Calculated properties

Crystal & Symmetry & Case & Functional & Result & experiment \\
\hline
Al$_4$As$_2$Ga$_3$Sb$_5$ & R3m & - & PET-OMat-S (machine-learned potential) & shear modulus (VRH average) 29.23 GPa; modulus of elasticity (Hill average) 73.33 GPa; C11 92.44 GPa; C12 29.97 GPa; C13 24.86 GPa; C33 103.3 GPa & - \\
Sc3In2N5 & C2/m & - & MACE-MPA-0 (machine-learned potential) & shear modulus (VRH average) 110.6 GPa; modulus of elasticity (Hill average) 273.3 GPa & - \\
F$_3$NiRb & Pm$\bar{3}$m & - & LDA & shear modulus (VRH average) 51.85 GPa; modulus of elasticity (Hill average) 133.6 GPa; highest Γ-point phonon frequency of the simulation cell 458.6 cm^-1; largest on-site spin moment 1.439 Bohr magnetons; ν$_H$ 0.288; longitudinal wave velocity of the polycrystalline aggregate 5.686 km s⁻¹ & - \\
CsCl-type AlIr & - & - & PBE & shear modulus (VRH average) 89.37 GPa; modulus of elasticity (Hill average) 237.5 GPa; C11 302.2 GPa; C12 195.3 GPa; C44 126.1 GPa & - \\
AuCuNi$_4$Sn$_2$ & R$\bar{3}$m & - & MACE-MPA-0 (machine-learned potential) & shear modulus (VRH average) 26.58 GPa; modulus of elasticity (Hill average) 75.40 GPa; C11 238.5 GPa; C12 125.9 GPa; C13 106.5 GPa; C33 234.0 GPa & - \\
Ge$_3$Si$_3$TaW$_2$ & I4mm & - & PET-OMat-S (machine-learned potential) & shear modulus (VRH average) 135.2 GPa; modulus of elasticity (Hill average) 324.0 GPa; C11 298.6 GPa; C12 138.7 GPa; C13 82.20 GPa; C33 412.6 GPa & - \\
BGaP$_2$ & P$\bar{4}$m2 & - & SevenNet-0 (machine-learned potential) & shear modulus (VRH average) 32.74 GPa; modulus of elasticity (Hill average) 88.39 GPa; C11 141.8 GPa; C12 52.41 GPa; C13 88.39 GPa; C33 159.1 GPa & - \\
CdS & Cmcm & on the lattice of MnS & r2SCAN & shear modulus (VRH average) 11.49 GPa; modulus of elasticity (Hill average) 32.62 GPa; ν$_H$ 0.420; longitudinal wave velocity of the polycrystalline aggregate 3.847 km s⁻¹; polycrystalline shear wave velocity 1.432 km s⁻¹; Θ$_D$ (elastic) 174.3 K & unstrained CdS (P63mc): Young's modulus 45 GPa, Poisson's ratio 0.38, longitudinal speed of sound 4.5 km/s (single crystal, 300 K, piezoelectrically active mode); unstrained CdS (hexagonal, P63mc): shear modulus 15 GPa (293 K, polycrystal average from single-crystal data); unstrained CdS (hexagonal, class 6mm, P63mc): transverse speed of sound 1800 m/s (piezoelectrically stiffened shear mode v4D); unstrained CdS (wurtzite, P63mc): Debye temperature 219 K (0 K) \\
Ba$_2$O$_9$SrZr$_3$ & P$\bar{3}$m1 & - & rigid-ion Morse (force field) & shear modulus (VRH average) 102.6 GPa; modulus of elasticity (Hill average) 258.9 GPa; C11 310.8 GPa; C12 104.0 GPa; C13 127.8 GPa; C33 285.3 GPa & - \\
LaSn$_3$ & Pm$\bar{3}$m & using the LaPb$_3$ cell parameters & PET-OMat-S (machine-learned potential) & shear modulus (VRH average) 20.10 GPa; modulus of elasticity (Hill average) 50.65 GPa; C11 60.09 GPa; C12 22.67 GPa; C44 21.09 GPa; ν$_H$ 0.260 & unstrained LaSn3 (Pm-3m): Young's modulus 64 GPa (nanoindentation), C11 70.5 GPa (295 K, inelastic neutron scattering), C12 42 GPa (295 K, inelastic neutron scattering), C44 33.5 GPa (295 K, inelastic neutron scattering) \\
Lu$_4$O$_4$Se$_4$Zr & C2/m & - & MACE-MPA-0 (machine-learned potential) & shear modulus (VRH average) 39.13 GPa; modulus of elasticity (Hill average) 99.64 GPa & - \\
SeTeW & P$\bar{6}$m2 & - & r2SCAN+D3(BJ) & shear modulus (VRH average) 36.84 GPa; modulus of elasticity (Hill average) 87.83 GPa; C11 172.2 GPa; C12 32.24 GPa; C13 11.24 GPa & - \\
Nb4AsP3 & Cm & - & PET-OMAD-S (machine-learned potential) & shear modulus (VRH average) 88.64 GPa; modulus of elasticity (Hill average) 226.9 GPa; highest Γ-point phonon frequency of the simulation cell 378.4 cm^-1; energy relative to the Pmm2 ordering 5.900 meV/atom & - \\
CoPtCu & P3m1 & - & PET-OMat-S (machine-learned potential) & shear modulus (VRH average) 80.04 GPa; modulus of elasticity (Hill average) 210.0 GPa; C11 336.3 GPa; C12 132.5 GPa; C13 109.5 GPa; C33 303.0 GPa & - \\
HgSSe$_2$TeZn$_3$ & Pm & - & PET-OMAD-S (machine-learned potential) & shear modulus (VRH average) 21.59 GPa; modulus of elasticity (Hill average) 57.44 GPa; ν$_H$ 0.330; longitudinal wave velocity of the polycrystalline aggregate 3.747 km s⁻¹; polycrystalline shear wave velocity 1.886 km s⁻¹; Θ$_D$ (elastic) 217.0 K & - \\
wurtzite InP & P63mc & - & LDA & shear modulus (VRH average) 33.42 GPa; modulus of elasticity (Hill average) 86.66 GPa; C11 119.4 GPa; C12 52.28 GPa; C13 39.34 GPa & InP (F-43m): Young's modulus 86 GPa; InP (zincblende, F-43m): shear modulus 36.5 GPa (isotropic polycrystal average) \\